Simulation summary

DFT-PBEsol run on Bi2Se3 (bismuth selenide) (No. 167) finished: length of lattice vector a = 7.398 Å, c-axis length = 19.47 Å
DFT-r2SCAN run on Ca2MnWO6 (No. 14), molybdenum dopant on a tungsten site, 1 in 4 (remark: not the ground state) finished: length of lattice vector a = 5.427 Å, cell length b = 5.647 Å, c-axis length = 9.450 Å, mean distance between the dopant and its 6 nearest neighbours = 1.932 Å, ΔV/V (per-atom volumes) = -0.364 %
DFT-r2SCAN run on BSi2P (No. 122), gallium dopant on a boron site, 1 in 10 finished: length of lattice vector a = 5.008 Å, c-axis length = 9.972 Å, mean distance between the dopant and its 4 nearest neighbours = 2.302 Å, ΔV/V (per-atom volumes) = 2.826 %
DFT-r2SCAN run on LaRu4B4 (No. 86) finished: length of lattice vector a = 7.562 Å, c-axis length = 3.990 Å; vs experiment: a = 7.541, c = 4.012 Å (single crystal, single-crystal diffraction)
DFT-r2SCAN run on Sr5Ca (No. 59) finished: length of lattice vector a = 6.138 Å, cell length b = 12.38 Å, c-axis length = 8.654 Å
DFT-HSE06 run on SrHOBr (No. 186) finished: length of lattice vector a = 4.199 Å, c-axis length = 10.67 Å, mass per unit volume = 3.762 g/cc, mean nearest-neighbour (NN) spacing = 1.846 Å, smallest interatomic separation = 0.964 Å
DFT-HSE06 run on NiAs-type magnesium telluride (No. 194) finished: length of lattice vector a = 4.196 Å, c-axis length = 6.830 Å
DFT-r2SCAN run on YTaN2 (No. 62), bismuth dopant on an yttrium site, 1 in 8 finished: length of lattice vector a = 5.675 Å, cell length b = 3.245 Å, c-axis length = 11.04 Å, mean distance between the dopant and its 7 nearest neighbours = 2.560 Å, ΔV/V (per-atom volumes) = 1.347 %
r²SCAN+D3(BJ) run on 1T-silicon ditelluride, aluminum dopant on a silicon site, 6.25% Al finished: length of lattice vector a = 3.786 Å, c-axis length = 6.744 Å, mean distance between the dopant and its 6 nearest neighbours = 2.762 Å, ΔV/V (per-atom volumes) = 0.025 %
DFT-r2SCAN run on HgZn2SSe2 (No. 6), gallium dopant on a zinc site (site 2 of 4), 1 in 8 finished: length of lattice vector a = 7.030 Å, cell length b = 4.066 Å, c-axis length = 10.12 Å, mean distance between the dopant and its 4 nearest neighbours = 2.438 Å, ΔV/V (per-atom volumes) = 1.625 %
DFT-HSE06 run on InAl2P3 (R3) finished: length of lattice vector a = 13.72 Å, c-axis length = 19.53 Å
DFT-HSE06 run on Pb5S2SeTe2 (Imm2) finished: length of lattice vector a = 4.380 Å, cell length b = 6.281 Å, c-axis length = 22.04 Å, mass per unit volume = 7.854 g/cc, mean nearest-neighbour (NN) spacing = 3.037 Å, smallest interatomic separation = 2.968 Å
DFT-r2SCAN run on CdO (cadmium oxide) (No. 160), fluorine dopant on an oxygen site (site 1 of 3), 1 in 12 finished: length of lattice vector a = 3.633 Å, c-axis length = 26.05 Å, mean distance between the dopant and its 4 nearest neighbours = 2.354 Å, ΔV/V (per-atom volumes) = 1.527 %
DFT-r2SCAN run on h-tungsten trioxide (No. 191), silver dopant on a tungsten site, 1 in 6 finished: length of lattice vector a = 7.404 Å, c-axis length = 3.810 Å, mean distance between the dopant and its 6 nearest neighbours = 1.990 Å, ΔV/V (per-atom volumes) = 0.972 %
r²SCAN+rVV10 run on CdI2-type silicon disulfide (No. 164), cadmium dopant on a silicon site, 1 in 9 finished: length of lattice vector a = 3.315 Å, c-axis length = 5.914 Å, mean distance between the dopant and its 6 nearest neighbours = 2.532 Å, ΔV/V (per-atom volumes) = 2.455 %
DFT-PBEsol run on L21 FeCo2Ga, chromium dopant on an iron site, 25% Cr finished: length of lattice vector a = 5.638 Å, mean distance between the dopant and its 8 nearest neighbours = 2.449 Å, ΔV/V (per-atom volumes) = 0.076 %
DFT-r2SCAN run on InAl4AsSb4 (R3m), Pb substituting for In, 1 in 4 finished: length of lattice vector a = 4.359 Å, c-axis length = 53.69 Å, mean distance between the dopant and its 4 nearest neighbours = 2.905 Å, ΔV/V (per-atom volumes) = 0.918 %
DFT-HSE06 run on K2MgCl2I2 (No. 139), sulfur dopant on a chlorine site, 1 in 10 finished: length of lattice vector a = 5.067 Å, c-axis length = 17.88 Å, mean distance between the dopant and its 2 nearest neighbours = 2.498 Å, ΔV/V (per-atom volumes) = 0.300 %
DFT-PBEsol run on PtS (P42/mmc), P substituting for S, under +1.5% of biaxial strain in the (001) plane, 1 in 16 finished: length of lattice vector a = 3.522 Å, c-axis length = 6.020 Å, mean distance between the dopant and its 4 nearest neighbours = 2.299 Å, ΔV/V (per-atom volumes) = 0.401 %
DFT-r2SCAN run on Cd5Zn2Se7 (No. 160), silver dopant on a cadmium site (site 3 of 5), 6.67% Ag finished: length of lattice vector a = 4.220 Å, c-axis length = 73.27 Å, mean distance between the dopant and its 4 nearest neighbours = 2.601 Å, ΔV/V (per-atom volumes) = -0.502 %
DFT-r2SCAN run on zinc-blende aluminum phosphide, molybdenum dopant on an aluminum site, 1 in 27 finished: length of lattice vector a = 5.483 Å, mean distance between the dopant and its 4 nearest neighbours = 2.407 Å, ΔV/V (per-atom volumes) = 0.203 %
DFT-r2SCAN run on VTaNbC3 (No. 156) finished: length of lattice vector a = 3.103 Å, c-axis length = 15.06 Å
DFT-r2SCAN run on Sr3Nb2O7 (No. 139), tantalum dopant on a niobium site, 1 in 4 finished: length of lattice vector a = 4.021 Å, c-axis length = 20.76 Å, mean distance between the dopant and its 6 nearest neighbours = 2.002 Å, ΔV/V (per-atom volumes) = 0.015 %
DFT-r2SCAN run on Ta2Sn (No. 139) finished: length of lattice vector a = 3.543 Å, c-axis length = 9.065 Å, mass per unit volume = 14.02 g/cc, mean nearest-neighbour (NN) spacing = 2.895 Å, smallest interatomic separation = 2.864 Å